Simulation summary

MACE-MPA-0 (machine-learned potential) run on trigonal molybdenum tin silicide MoSnSi (P3₂12) finished: C44 = 70.19 GPa
PET-OMAD-S (machine-learned potential) run on orthorhombic zirconium tantalum silicide ZrTaSi₂ (Pmmm) finished: volume per atom = 16 Å^3/atom
GFN1-xTB (tight binding) run on NbTi5O12 (C2/m) (remark: doubtful: the average over energy may be far from the value at the Fermi level itself, and can even change the other way) finished: density of electronic states g(E) within roughly 0.4 eV on either side of the Fermi level = 0.298 states/eV per atom
PBEsol run on orthorhombic strontium copper oxide SrCu₂O₃ (Cmmm), at 3 GPa (remark: without LO-TO splitting) finished: highest phonon wavenumber at q = 0 (without LO–TO splitting) = 620 cm-1
SevenNet-l3i5 (machine-learned potential) run on hexagonal In₂CdGeO₆ (P6̄m2) finished: modulus of rigidity (Hill average) = 30.62 GPa, Young's modulus E in the Hill approximation = 83.64 GPa, C11 = 189.2 GPa, C12 = 142.4 GPa, C13 = 71.40 GPa, C33 = 96.74 GPa
PBE+U run on monoclinic europium magnesium praseodymium germanide Eu₂Mg₇Pr₂Ge₆ (C2/m) finished: volume per atom = 24 Å^3/atom
PBE run on alpha-BiLi finished: volume per atom = 24 Å^3/atom
PBE run on FeB-type TiSi (Pnma), -0.75% uniaxial strain along [001] finished: density of electronic states g(E) within roughly 0.2 eV on either side of the Fermi level = 0.305 states/eV per atom, strain energy per atom = 0.771 meV per atom, σ_uniaxial (tensile > 0) = -2.070 GPa
SevenNet-l3i5+D3(BJ) (machine-learned potential) run on monoclinic In₄GeO₈ (C2/m) finished: modulus of rigidity (Hill average) = 39.47 GPa, Young's modulus E in the Hill approximation = 99.69 GPa, ν_H = 0.263, longitudinal wave velocity of the polycrystalline aggregate = 4.460 km/s, v_t (polycrystal) = 2.529 km/s, θ_D^el = 350.2 K
LDA run on orthorhombic ordered NiGe₀.₅Si₀.₅ (Pmn2₁) (remark: doubtful: it includes the strain energy of another functional's geometry) finished: formation energy from the elements = -0.5 eV atom⁻¹
RPBE run on orthorhombic Y₃Hf₃CoHg₂ intermetallic (Amm2) finished: density of electronic states g(E) within roughly 0.2 eV on either side of the Fermi level = 1.258 states/eV per atom
PBE run on monoclinic Li₆SiMoO₈ (Pm), (001) in-plane biaxial strain of +3% (remark: doubtful) finished: conduction-band effective mass = 6.15 mₑ
SevenNet-0 (machine-learned potential) run on cubic thallium bismuth fluoride Tl₃BiF₆ (Fm3̄m), at 0.5 GPa finished: volume per atom = 23 Å^3/atom
SevenNet-0 (machine-learned potential) run on AgIn3 (P63/mmc) finished: formation energy from the elements = 0.0 eV atom⁻¹
PET-OMat-S (machine-learned potential) run on hexagonal NiPd intermetallic (P6̄m2) finished: lowest optical phonon frequency at Γ (imaginary shown as negative) = 112.8 cm-1
PET-OMAD-S (machine-learned potential) run on hexagonal zirconium cobalt germanide ZrCo₆Ge₆ (P6/mmm), (112̄0) in-plane biaxial strain of +0.8% finished: volume per atom = 13 Å^3/atom [lab value: unstrained ZrCo6Ge6 (P6/mmm): volume = 13.32 Å³/atom (diffraction)]
LDA run on rhombohedral PbSnBi₂ intermetallic (R3m) finished: density of electronic states g(E) within roughly 0.2 eV on either side of the Fermi level = 0.535 states/eV per atom, Fermi velocity averaged over the Fermi surface = 9.942 10⁵ m/s
PBE run on trigonal indium aluminum arsenide In₂AlAs₃ (P3m1), uniaxially strained by -3.6% along [112̄0] finished: strain energy per atom = 8.797 meV per atom, σ_uniaxial (tensile > 0) = -2.923 GPa
SevenNet-0 (machine-learned potential) run on cubic strontium lead fluoride Sr₃PbF₈ (Pm3̄m) (remark: without LO-TO splitting) finished: highest phonon wavenumber at q = 0 (without LO–TO splitting) = 332 cm-1
PBEsol run on ScCoSi (Pnma), -1.5% uniaxial strain along [100] finished: volume per atom = 14 Å^3/atom
PBEsol run on tetragonal barium strontium ruthenium oxide BaSr₂Ru₃O₉ (P4/mmm), (100) in-plane biaxial strain of -0.8% finished: density of electronic states g(E) within roughly 0.4 eV on either side of the Fermi level = 0.805 states/eV per atom, strain energy per atom = 8.175 meV per atom, direction-averaged in-plane stress σ_ip (positive for tension) = 0.667 GPa
PET-OMat-S (machine-learned potential) run on zinc-blende indium monoantimonide, (111) in-plane biaxial strain of +2% (remark: without LO-TO splitting) finished: highest phonon wavenumber at q = 0 (without LO–TO splitting) = 159 cm-1 [lab value: unstrained InSb (F-43m): highest zone-centre phonon = 179.5 cm⁻¹ (300 K, THz-TDS and far-FTIR reflectivity)]
PBE run on trigonal ordered CdS₀.₅Se₀.₅ (P3m1), uniaxially strained by +3% along [0001] finished: calculated energy band gap = 0.6 eV
PBE+U run on monoclinic strontium chromium oxide SrCr₃O₆ (C2/m) finished: a-axis length = 20.64 angstrom, lattice parameter b = 3.898 angstrom, unit cell dimension c = 5.738 angstrom, lattice angle β of the conventional cell = 97.60 deg
rigid-ion Morse (force field) run on Ba2ZrTiO6 (P4/mmm), +1.5% uniaxial strain along [110] finished: volume per atom = 14 Å^3/atom
SevenNet-l3i5 (machine-learned potential) run on C14 Laves phase Fe₂Ti, uniaxially strained by +2.4% along [0001] finished: strain energy per atom = 2.860 meV per atom, σ_uniaxial (tensile > 0) = 3.077 GPa
PBEsol run on InGa2N3 (Cm) finished: harmonic mean of the directional hole effective masses = 0.279 mₑ
GFN1-xTB (tight binding) run on monoclinic ordered AlAs₀.₇₅Sb₀.₂₅ (Cm), (010) in-plane biaxial strain of +0.5% finished: strain energy per atom = 0.444 meV per atom, direction-averaged in-plane stress σ_ip (positive for tension) = 0.593 GPa
SevenNet-l3i5 (machine-learned potential) run on tetragonal calcium zirconium tin oxide Ca₂ZrSnO₆ (P4/mmm) finished: lowest optical phonon frequency at Γ (imaginary shown as negative) = -219.1 cm-1
PBEsol run on hexagonal dicalcium germanate (P6₃mc) finished: ρ_calc = 3.497 g/cm3, mean distance to the closest neighbouring atom = 1.852 angstrom, a-axis length = 5.656 angstrom, unit cell dimension c = 7.430 angstrom, shortest distance between calcium and a neighbouring atom = 1.964 angstrom [lab value: Ca2GeO4 (α): density = 3.62 g/cm³]
PET-OMat-S (machine-learned potential) run on tetragonal SrCa₆Cd intermetallic (P4/mmm), (001) in-plane biaxial strain of +1.6% (remark: doubtful: it relaxed to a cell whose proportions differ from the given one's by over 8%) finished: strain energy per atom = 0.605 meV per atom, direction-averaged in-plane stress σ_ip (positive for tension) = 0.140 GPa
HSE06@PBE run on rhombohedral ordered Cd₀.₅Zn₀.₅Se (R3m), (0001) in-plane biaxial strain of +2% finished: calculated minimum vertical band gap = 1.580 eV [lab value: unstrained Cd0.5Zn0.5Se (alloy, F-43m): band gap = 2.1 eV (experimental value quoted from Adachi's 2009 compilation)]